formula & symmetry & system & theory & remark & result & experiment \\
\hline
Mg$_2$SnSiN$_4$ & I$\bar{4}$2m & under uniaxial strain of -3% in the [100] direction & r²SCAN & - & lowest Γ-point phonon frequency excluding acoustic modes (imaginary reported as negative) 206.3 cm^-1; average high-frequency dielectric constant 4.922; directionally averaged long-wavelength refractive index 2.219 & - \\
LiS$_2$ & P2$_1$/c & - & HSE & without LO-TO splitting & highest Γ-point phonon frequency 624 cm^-1 & - \\
ordered Mg$_{0.5}$Zn$_{0.5}$O & I4$_1$/amd & (001) in-plane biaxial strain of -2.25%, no out-of-plane cell relaxation & r²SCAN & - & mean nearest-neighbour (NN) spacing 2.067 Å; shortest O–X distance (X in the first shell) 2.067 Å; longest O bond length in the first coordination shell 2.179 Å & - \\
AgZn2Ga & R3m & - & optB88-vdW & - & electronic density of states near the Fermi level (within about 0.2 eV) 0.280 states/eV per atom; Fermi velocity averaged over the Fermi surface 9.945 10⁵ m/s & - \\
MgAl2O4 & Cmcm & +0.75% uniaxial strain along [100] & OFR2 & - & E$_{strain}$ 0.624 meV per atom; σ$_{uniaxial}$ (tensile > 0) 3.456 GPa & - \\
TiO$_2$ & P3$_2$21 & - & GW (G0W0 from HSE06) & - & calculated electronic band gap 6.3 eV & TiO2 (TiO2(B)): band gap 3.0 eV (n-type) \\
BaEuIr2Ge6 & Amm2 & - & r²SCAN+SOC & - & calculated electronic band gap 0.0 eV & - \\
ScAgZnAl & F$\bar{4}$3m & (001)-plane biaxial strain: +1% & LDA & doubtful: the average over energy may be far from the value at the Fermi level itself, and can even change the other way & electronic density of states near the Fermi level (within about 0.2 eV) 0.301 states/eV per atom & - \\
BaIrF$_6$ & R$\bar{3}$m & (11$\bar{2}$0)-plane biaxial strain: +0.75% & v2-sregTM & - & magnetic moment 0.1 μB per atom & - \\
Ag$_2$GaBSSe$_3$ & P1 & (001)-plane biaxial strain: +2% & r²SCAN & without LO-TO splitting & highest Γ-point phonon frequency 593 cm^-1 & - \\
Cs$_3$PS$_3$ & R3m & - & MACE-MPA-0 (machine-learned potential) & - & compression modulus 15 GPa & - \\
lime (CaO) & - & (111) in-plane biaxial strain of +1.6%, no out-of-plane cell relaxation & r²SCAN+D3(BJ)-ATM & without LO-TO splitting & highest Γ-point phonon frequency 268 cm^-1 & unstrained CaO (Fm-3m): highest zone-centre phonon 311 cm⁻¹ \\
HFeO$_2$ & P1 & - & r²SCAN+rVV10 & - & calculated electronic band gap 1.5 eV & - \\
KNa$_2$TlBrCl$_3$ & Pm & (001)-plane biaxial strain: +3% & CAM-B3LYP & - & average volume per atom 30 Å³/atom & - \\
Al$_3$NPAs & P3m1 & +2% [1$\bar{1}$00] uniaxial strain, lateral dimensions fixed & GGA-PBEsol & - & calculated electronic band gap 0.0 eV & - \\
K4H2ClBr & P2/m & - & PET-OMat-S (machine-learned potential) & - & E$_{form}$ -1.1 eV per atom & - \\
Ca$_4$MgTe$_2$S$_3$ & Imm2 & - & r²SCAN & - & E$_{form}$ -2.0 eV per atom & - \\
CuGa$_2$AsTe$_2$ & I$\bar{4}$m2 & - & r²SCAN & - & average volume per atom 26 Å³/atom & - \\
ScY$_2$AlN$_4$ & P2/m & - & TPSSh & - & calculated electronic band gap 0.9 eV & - \\
Ti$_5$Al$_2$ & C2/m & - & HSE & - & θ$_D$ from the mean sound velocity 520.2 K & - \\
ZrMoP & P$\bar{6}$2m & - & r²SCAN & - & electronic density of states near the Fermi level (within about 0.2 eV) 0.395 states/eV per atom & - \\
Cd$_4$Zn$_2$SeS$_3$Te$_2$ & C2 & (001)-plane biaxial strain: -3% & HSE & - & average volume per atom 26 Å³/atom & - \\
PtS$_2$Cl$_2$ & C2/m & - & HSE06+D3 & without LO-TO splitting & highest Γ-point phonon frequency 488 cm^-1 & - \\
Rb$_2$LiBi & Cmcm & (001)-plane biaxial strain: +1% & LDA & doubtful: the k-points may have missed a band edge, or a crossing of bands & calculated electronic band gap 0.4 eV & - \\